First-principles data

Crystal	Symmetry	System	Theory	Calculated smallest direct gap [eV]	observed
zinc silicon nitride	R-3m, #166	-	DFT-PBEsol	2.809	-
half-Heusler VFeSb	-	at 4 GPa	DFT-HSE06	2.155	-
boron nitride	F-43m, #216	at 10 GPa	GW (G0W0 from PBE)	11.10	BN (hexagonal (layered), P63/mmc): smallest direct gap 6.42 eV (film, 300 K, photocurrent excitation spectroscopy)
zinc-blende ZnS	F-43m	at 2.5 GPa	DFT-PBEsol	2.220	ZnS (β, F-43m) at ambient pressure: band gap 3.6 eV (0 K)
aluminium phosphate	I-4, #82	at 8 GPa	HSE06@PBE	8.523	-
zinc-blende beryllium selenide	F-43m, #216	-	GW (G0W0 from PBE)	5.837	smallest direct gap 5.5 eV (zincblende, direct gap at zone centre)
InAlN2	R3m	+1.5% biaxial strain in the (0001) plane	revPBE+D3(BJ)	1.029	Al0.5In0.5N (alloy, wurtzite, P63mc): optical gap 2.56 eV (film, sputtered on sapphire, degenerate n-type 10^20-10^21 cm-3, Burstein-Moss shifted)
half-Heusler HfNiSn	F-43m	+2.4% biaxial strain in the (001) plane	GW (G0W0 from PBE)	1.746	-
K3OI	Pm-3m	at 4 GPa	PBEsol+D3(BJ)	1.563	-
hexagonal cadmium selenide	-	-	GLLB-SC	1.520	band gap 1.7 eV (bulk)
potassium sulphide	Fm-3m, #225	-	GW (G0W0 from PBE)	4.158	-
NaZnAs	P4/nmm, #129	-1.5% isotropic strain within the (001) plane	DFT-PBEsol	0.407	-
wurtzite AlN	P63mc	+2.4% biaxial strain in the (0001) plane, other dimensions held	r2SCAN+D4	4.452	unstrained AlN (wurtzite, P63mc): band gap 6.0 eV (300 K)
GeSiC2	P-6m2	-3% uniaxial strain along [1-100]	DFT-HSE06	2.265	-
antifluorite sodium telluride	-	-	PBE0	3.539	-
zinc(II) selenide	F-43m, #216	with the lattice vectors of ZnS	GW (G0W0 from PBE)	3.131	unstrained ZnSe (wurtzite, P63mc): band gap 2.83 eV (300 K)
cubic strontium fluoride	Fm-3m, #225	-	vdW-DF-cx	7.126	-
4H diamond (carbon)	-	-	DFT (LDA)	5.324	C (diamond, Fd-3m): smallest direct gap 7.35 eV
Li3Sb	Fm-3m	-0.8% uniaxial strain along [110]	PBE0@PBE	3.817	Li3Sb (Fm-3m): smallest direct gap 3.1 eV (film, optical)
LiBeAs	P4/nmm, #129	-	mBJ	1.894	-
CdZn2Se3	I-4m2, #119	with the lattice vectors of MgZn2Se3	HSE06@PBE	2.002	-
lanthanum scandate	P-6m2, #187	-	DFT-r2SCAN	2.427	LaScO3 (Pnma): band gap 6.0 eV (onset of optical conductivity)
cubic BAs	F-43m	-1.2% biaxial strain in the (110) plane	GW (G0W0 from PBE)	3.979	unstrained BAs (zinc blende, F-43m): smallest direct gap 4.12 eV (300 K, spectroscopic ellipsometry)
rutile germania	-	at 12 GPa	HSE06@PBE	4.071	GeO2 (rutile, P42/mnm) at ambient pressure: band gap 4.68 eV